Hf1 S3 Te1 Zr1 (P-3m1, No. 164), Br incorporated on the S sublattice (Br_S) (site 3 of 3), 1 in every 18 substituted | optB88-vdW | DOS within ~0.4 eV of EF: 0.282 states/eV per atom
L12 Fe3Ga (Pm-3m, No. 221) | DFT (r2SCAN) | DOS within ~0.4 eV of EF: 0.414 states/eV per atom | electron spin polarization in an energy window around EF: -46.72 % | largest atomic spin magnetic moment: 2.519 Bohr magnetons; vs experiment: Fe3Ga (Fm-3m): ordered moment = 1.7 μB (for Fe)
Fe8 Ga1 Ge2 Sn5 (I4/mmm, No. 139) | DFT-PBEsol | DOS within ~0.4 eV of EF: 0.772 states/eV per atom | excess enthalpy over a mechanical mixture of P4/mmm Fe4Ga3Ge and P4/mmm Fe4Sn3Ge: 1.724 meV atom⁻¹
Ge4 Si1 Sn3 (Amm2, No. 38), neutral Ge on the Sn site (Ge_Sn) (next to 2 Ge and 2 Sn), supercell of 32 atoms | r2SCAN+D3(BJ) | DOS within ~0.4 eV of EF: 0.063 states/eV per atom